First-principles data

According to HSE06@PBE, Ga2AsP (Cm) (-2% uniaxial strain along [001]) has a calculated smallest valence-to-conduction band gap at the same k-point of 1.560 eV. Experimentally, GaP0.5As0.5 (alloy, F-43m) has a smallest direct gap of 2.04 eV (polycrystal, 1e+17 carriers per cm³, 300 K, electroreflectance).
At the HSEsol level, YBO3 (Pnma) (at 3 GPa) shows a calculated smallest valence-to-conduction band gap at the same k-point of 6.566 eV.
According to PBE+D3(BJ), BiSbTe3 (R-3m) (remark: doubtful: the gap is so narrow that the bands may be crossed or inverted) has a calculated smallest valence-to-conduction band gap at the same k-point of 0.082 eV.
According to HSE06@PBE, the cadmium zinc telluride CdZnTe2 (P3m1) has a calculated smallest valence-to-conduction band gap at the same k-point of 1.349 eV.
According to HSE06@PBE, Cs4P3Br3 (Cm) has a calculated smallest valence-to-conduction band gap at the same k-point of 2.850 eV.
According to HSE06@PBE, MgZnO2 (P4/mmm) (+1.5% biaxial strain in the (001) plane, other dimensions held) has a calculated smallest valence-to-conduction band gap at the same k-point of 4.268 eV. When MgZnO2 (alloy, P63mc) is measured, the band gap is 4.5 eV (film).
According to GW (G0W0@PBEsol), rutile GeO2 (+0.75% biaxial strain in the (001) plane) has a calculated smallest valence-to-conduction band gap at the same k-point of 3.012 eV. In the lab, unstrained GeO2 (rutile, P42/mnm) shows a band gap of 4.6 eV.
According to HSE06@PBE, an ultrathin sheet of In2TaNbP4I4 (on the lattice of In2TaNbP4Br4) has a calculated smallest valence-to-conduction band gap at the same k-point of 0.840 eV.
According to GGA-PBE, the barium strontium tin oxide BaSr2Sn3O6 (C2) (-3.6% biaxial strain in the (001) plane, other dimensions held) (remark: doubtful: the gap is so narrow that the bands may be crossed or inverted) has a calculated smallest valence-to-conduction band gap at the same k-point of 0.040 eV.
At the r²SCAN level, the strontium tin titanium oxide Sr2SnTiO6 (I4/m) shows a calculated smallest valence-to-conduction band gap at the same k-point of 3.245 eV.
At the GGA-PBEsol level, Li16Ta2N8O (R-3) shows a calculated smallest valence-to-conduction band gap at the same k-point of 3.455 eV.
At the HSE06@PBE level, the barium lead fluoride BaPbF4 (P4/nmm) shows a calculated smallest valence-to-conduction band gap at the same k-point of 5.339 eV.
According to r²SCAN, Mo4S7Se (Cm) (+1.6% biaxial strain in the (100) plane) has a calculated smallest valence-to-conduction band gap at the same k-point of 1.281 eV.
At the PBE0 level, GeSi3O8 (C2/m) (+1% biaxial strain in the (001) plane) shows a calculated smallest valence-to-conduction band gap at the same k-point of 6.531 eV.
According to HSE, the hafnium zirconium oxide HfZr3O8 (P-4m2) (-1.6% biaxial strain in the (001) plane) has a calculated smallest valence-to-conduction band gap at the same k-point of 5.954 eV.
According to PBE+D3(BJ), ZnSiN2 (R3m) has a calculated smallest valence-to-conduction band gap at the same k-point of 0.694 eV.
At the GW (G0W0@PBE) level, Na3LiS4 (P-6m2) shows a calculated smallest valence-to-conduction band gap at the same k-point of 2.794 eV.
At the HSE03 level, Sb2SeTe2 (C2/m) (+1% biaxial strain in the (001) plane) shows a calculated smallest valence-to-conduction band gap at the same k-point of 0.226 eV. When unstrained Sb2SeTe2 (alloy, R-3m) is measured, the band gap is 0.24 eV (300 K, infrared transmission).
According to GGA-PBE, antifluorite Rb2S (at 3 GPa) has a calculated smallest valence-to-conduction band gap at the same k-point of 2.799 eV.
At the HSE level, the hafnium tin oxide HfSnO4 (P-4m2) (at 10 GPa) shows a calculated smallest valence-to-conduction band gap at the same k-point of 3.885 eV.
At the r²SCAN level, AgAlSeS (I212121) (-3% biaxial strain in the (001) plane, other dimensions held) shows a calculated smallest valence-to-conduction band gap at the same k-point of 2.349 eV.
According to GW (G0W0@PBE), NaYGe2O6 (P4/mmm) has a calculated smallest valence-to-conduction band gap at the same k-point of 3.920 eV.
At the HSE06@PBE level, In2Ga6Se5S3 (P3m1) (-2.25% biaxial strain in the (0001) plane) shows a calculated smallest valence-to-conduction band gap at the same k-point of 1.946 eV.
At the LDA level, the magnesium scandium hafnium oxide MgSc6HfO12 (C2) shows a calculated smallest valence-to-conduction band gap at the same k-point of 3.864 eV.